Computed values

Q: What does DFT-PBE give for SmAuGa₃ (space group I4̄m2)?
A: The formation energy is -0.55 eV per atom.

Task: estimate the DFT-HSE06 result for HfGeSi₂O₈ (space group Immm).
Answer: calculated band gap 4.47 eV

Task: estimate the DFT-HSE06 result for Zn₂TiSnO₆ (space group R3) (using the Cd₂TiSnO₆ cell parameters).
Answer: calculated band gap 3.74 eV

Q: What does DFT-PBE give for ordered Al₀.₆In₀.₄N (space group R3̄m)?
A: The volume is 10.3 Å³ per atom.

Q: What does DFT (LDA) give for ThCo₂Ge₂ (space group P4/nmm) (non-spin-polarized)?
A: The volume is 15.6 Å³ per atom.

Q: What does PET-OMAD-S (machine-learned potential) give for hexagonal potassium antimonide?
A: The shear modulus (Hill average) is 6.46 GPa, the Young's modulus (Hill average) is 16.50 GPa, the elastic constant C11 is 23.84 GPa, the elastic constant C12 is 10.70 GPa, the elastic constant C13 is 3.74 GPa and the elastic constant C33 is 27.23 GPa.

Task: estimate the DFT-PBE result for BaTi₂SnS₆ (space group P4/mmm) (external pressure of 0.5 GPa).
Answer: change in volume -0.656 %

Q: What does PBE+D3(BJ) give for ordered Zn₀.₂₅Cd₀.₇₅S (space group Cm) (+1% uniaxial deformation along [001])?
A: The volume is 23.9 Å³ per atom.

Q: What does DFT-r2SCAN give for NaNbSe₂ (space group P6₃/mmc)?
A: The volume is 20.4 Å³ per atom.
In the lab, it shows a volume of 20.10 Å³/atom (diffraction).

Task: estimate the PET-OMat-S (machine-learned potential) result for fluorite-type cobalt disilicide.
Answer: volume 12.8 Å³ per atom
Measurements on it find a volume of 12.87 Å³/atom (diffraction).

Task: estimate the DFT-PBEsol result for In₄Te₅O (space group Cm).
Answer: mean electron effective mass 0.13 electron masses

Q: What does DFT-PBEsol give for ordered PbZr₀.₅Ti₀.₅O₃ (space group Fm3̄m)?
A: The volume is 13.1 Å³ per atom.

Q: What does modified Tersoff (force field) give for Si (silicon) (space group C2/m) (remark: without LO-TO splitting)?
A: The highest zone-center phonon frequency is 612 cm⁻¹.
Experimentally, Si (diamond, Fd-3m) has a highest zone-centre phonon of 520.2 cm⁻¹ (single crystal, 298 K, Raman scattering).

Q: What does DFT-PBEsol give for ordered Ge₀.₂₅Si₀.₇₅O₂ (space group C2/m) (+2% biaxial strain parallel to (100), zero out-of-plane strain)?
A: The mean electron effective mass is 0.39 electron masses.

Task: estimate the DFT-r2SCAN result for Fe2PtNi9 (space group P4/mmm) (remark: doubtful: it includes the strain energy of another functional's geometry).
Answer: formation energy -0.10 eV per atom

Q: What does DFT-HSE06 give for ceria (cerium(IV) oxide) (space group Fm3̄m)?
A: The calculated band gap is 3.58 eV.
Measurements on it find a band gap of 3.2 eV (approximate value).

Q: What does DFT-r2SCAN give for Al₃As₂Sb (space group Cm)?
A: The volume is 24.9 Å³ per atom.

Q: What does DFT-PBEsol give for YGaAl₂N₄ (space group Pmmm)?
A: The mean electron effective mass is 0.33 electron masses.

Q: What does DFT-r2SCAN give for β-indium monoselenide?
A: The calculated band gap is 0.78 eV.
Experiment gives InSe (P63/mmc) a band gap of 1.34 eV (as the energy of the lowest free exciton, at 17 K, by optical absorption, on a single crystal).

Q: What does DFT-r2SCAN give for Ba₂Sr₂Mn₃F₁₄ (space group P6̄2m)?
A: The largest spin moment on one atom is 4.610 μB.

Q: What does SevenNet-0 (machine-learned potential) give for ordered Mg₀.₅Zn₀.₅O (space group P3m1)?
A: The volume is 12.3 Å³ per atom.

Q: What does DFT-r2SCAN give for ordered RuCl₁.₅Br₁.₅ (space group Pm) (remark: doubtful)?
A: The density of states within about 0.4 eV of the Fermi level is 0.551 states/eV per atom.

Q: What does DFT-r2SCAN give for L10 TiGa (space group P4/mmm)?
A: The volume is 15.5 Å³ per atom.

Task: estimate the AM05 result for CuNiSeTe (space group R3m).
Answer: density of states within about 0.2 eV of the Fermi level 0.612 states/eV per atom and mean Fermi velocity 5.490 10⁵ m/s

Q: What does EAM (force field) give for Fe₂Co₅Pt₃ (space group P3m1)?
A: The bulk modulus is 190 GPa.

Task: estimate the SCAN result for ordered Zr₀.₆Ti₀.₄O₂ (space group C2/m) (remark: doubtful).
Answer: mean electron effective mass 2.68 electron masses

Q: What does DFT-PBEsol give for TiSiC2 (space group P63mc) (-2% biaxial strain in the (0001) plane)?
A: The volume is 11.3 Å³ per atom.

Q: What does DFT (LDA) give for cubic dititanium carbide (-3% biaxial strain parallel to (001), zero out-of-plane strain)?
A: The density of states within about 0.4 eV of the Fermi level is 0.554 states/eV per atom.

Q: What does DFT (LDA) give for Zr2Si3C2Ge3 (space group R3m) (remark: doubtful: it includes the strain energy of another functional's geometry)?
A: The formation energy is 0.18 eV per atom.

Task: estimate the CHGNet 0.3.0 (machine-learned potential) result for TaVO5 (space group I4mm).
Answer: volume 17.5 Å³ per atom
Measurements on TaVO5 (Pnma) find a volume of 16.19 Å³/atom (diffraction).

Q: What does DFT-PBE give for L12 FePt₃ (space group Pm3̄m) (remark: not the ground state)?
A: The density of states within about 0.2 eV of the Fermi level is 1.097 states/eV per atom, the mean Fermi velocity is 3.005 10⁵ m/s, the spin polarisation near the Fermi level is -38.62 % and the largest spin moment on one atom is 3.216 μB.
Measurements on FePt3 (Pm-3m) find an ordered moment of 3.3 μB (for Fe).

Task: estimate the DFT (LDA) result for zinc-blende vanadium mononitride (space group F4̄3m).
Answer: density of states within about 0.2 eV of the Fermi level 1.009 states/eV per atom, mean Fermi velocity 2.461 10⁵ m/s and energy relative to the rocksalt structure 232.7 meV/atom